Calculated properties

At the optB86b-vdW level, TiTaRuAg in F-43m (pressure: 2 GPa) shows a calculated band-gap energy of 0.00 eV.
According to PET-MAD-S 1.6 (machine-learned potential), CaCdPF in P4/nmm has a formation enthalpy of -1.95 eV/atom.
According to GGA-PBEsol, MnFe3Ni4 in P2/m (+0.75% biaxial strain in the (001) plane) has a calculated band-gap energy of 0.00 eV.
According to GGA-PBE, Co3Ir in Pmm2 has a magnetic moment of 1.28 μ_B/atom.
Experiment gives unstrained GeO2 (rutile, P42/mnm) a band gap of 4.68 eV (10 K, optical absorption). At the HSE06@PBE level, rutile GeO2 (-1% (001) biaxial strain) shows a calculated band-gap energy of 3.06 eV.
According to SevenNet-l3i5 (machine-learned potential), ScInN2 in R-3m has a c44 of 67.49 GPa, a VRH Poisson's ratio of 0.298, a polycrystalline P-wave velocity of 6.681 km s⁻¹, a transverse wave speed cT in a polycrystalline solid of 3.586 km s⁻¹ and a θD^el of 515.9 K.
At the DFT-LDA level, Si2N2O in Cmc21 (+1% (001) biaxial strain) shows a frequency of the lowest Γ-point optical mode (negative values denote imaginary frequencies) of 177.0 cm⁻¹.
At the mBJ level, AgHZnP2O7 in P-1 shows a CBM effective mass of 0.54 mₑ.
According to mBJ, Sn2GeSiO8 in P3 has a calculated band-gap energy of 5.20 eV.
According to GGA-PBE, Ba2ScNbO6 in P4/mmm has a formation enthalpy of -3.07 eV/atom.
According to GGA-PBEsol, Cd2MnO4 in Fmmm (at 5 GPa) has a largest atomic spin magnetic moment of 2.469 μB.
According to rev-vdW-DF2, ScPb2TaO6 in Amm2 (remark: doubtful: it includes the strain energy of another functional's geometry) has a formation enthalpy of -2.56 eV/atom.